Compound; Space group; Case; Functional; Remark; Result; experiment
antifluorite Mg2Si; -; +1.2% strain applied along the [001] axis; r2SCAN meta-GGA; -; volume 21.4 Å³/atom; unstrained Mg2Si (Fm-3m): volume = 21.34 Å³/atom (diffraction)
Mg4ZnS3Se2; R3m; -0.5% biaxial strain in the (0001) plane; vdW-DF-cx; -; "energy relative to the unstrained cell 0.303 meV/atom; mean in-plane stress, positive in tension -0.460 GPa"; -
HfZr2S2Se4; P3m1; -; HISS; -; computed band gap 1.29 eV; -
SrOBr; C2/m; under 6 GPa pressure; HSE06+D3; -; lowest optical phonon at the zone centre (negative if imaginary) 88.61 cm⁻¹; -
NbMo3CN; Imm2; -; SevenNet-0 (machine-learned potential); -; "shear modulus (Hill average) 100.2 GPa; Young's modulus (Hill average) 265.7 GPa; Poisson's ratio (Hill average) 0.325; longitudinal speed of sound in a polycrystal 6.656 km/s; transverse speed of sound in a polycrystal 3.388 km/s; elastic Debye temperature 482.1 K"; -
TiSrO3; R-3c; -; r2SCAN meta-GGA; -; volume 12.0 Å³/atom; TiSrO3 (Pm-3m): volume = 11.91 Å³/atom (diffraction)
GaBa2O3Cl; P4/nmm; -; r2SCAN meta-GGA; without LO-TO splitting; highest zone-center phonon 604 cm-1; -
Co2HfSi2; I4/mmm; -; PBEsol+DMFT; -; "largest lasting moment of a d shell in the paramagnet 0.131 μB; largest instantaneous moment of a d shell 1.347 μB; mass enhancement of the quasiparticles 1.229"; -
MnMgC2O6; R-3; -1% biaxial strain parallel to (10-10); DFT (PBEsol); -; magnetic moment 0.50 μB/atom; -
Cs2GeCl6; Fm-3m; -; r²SCAN+D3(BJ)-ATM; -; highest zone-centre vibration of the computed cell 301.5 cm⁻¹; -
AlIn2P2As; P-3m1; at the lattice parameters of In2AlP2Sb; HSE06 hybrid DFT; -; computed band gap 0.00 eV; -
Zn2STe; P3m1; ε = +3% along [11-20], all other strain components zero; HSE06 hybrid DFT; without LO-TO splitting; highest zone-center phonon 318 cm-1; -
YLaO2H2; P-4m2; 1/1 superlattice; r²SCAN+D3(BJ); -; hole mass (harmonic mean over directions) 1.548 m_e; -
Ti2Hf2SSe7; P3m1; +1% biaxial strain parallel to (0001); HSE06+D3(BJ); -; "computed smallest direct gap 0.614 eV; energy relative to the unstrained cell 2.123 meV/atom; mean in-plane stress, positive in tension 1.556 GPa"; -
CuCd2Ti6; Fmmm; -; LDA (VWN); doubtful: it includes the strain energy of another functional's geometry; energy of mixing from Ti2Cd and Ti2Cu in the I4/mmm structure 38.28 meV/atom; -
Mo5Ta; P2/m; -; r²SCAN+SOC; -; density of states within about 0.2 eV of the Fermi level 0.469 states/eV per atom; -